Simulation summary

PET-MAD-S 1.6 (machine-learned potential) gives KBa3 (Fm-3m) a volume per atom of 66 Å3/atom.
GGA-PBEsol gives Sn$_5$Si$_3$ (No. 215) a volume per atom of 29 Å3/atom.
GGA-PBE predicts that Mg4S3Te (Amm2) has a volume per atom of 26 Å3/atom.
SevenNet-l3i5 (machine-learned potential) predicts that MgCdZn$_2$O$_4$ (No. 1) has a volume per atom of 13 Å3/atom.
In experiments on CsSbF6 (R-3), the volume is 18.62 Å³/atom (diffraction). revPBE+D3 predicts that CsSbF$_6$ (No. 148) has a volume per atom of 19 Å3/atom.
GGA-PBEsol gives Cs$_3$BiSbBr$_9$ (No. 156) a volume per atom of 37 Å3/atom.
PET-MAD-S 1.6+D3(BJ) (machine-learned potential) gives W$_2$Mo$_2$S$_5$Se$_3$ (No. 8) a volume per atom of 19 Å3/atom.
PET-OMat-S (machine-learned potential) gives HgZnSe$_2$ (No. 156) a volume per atom of 27 Å3/atom.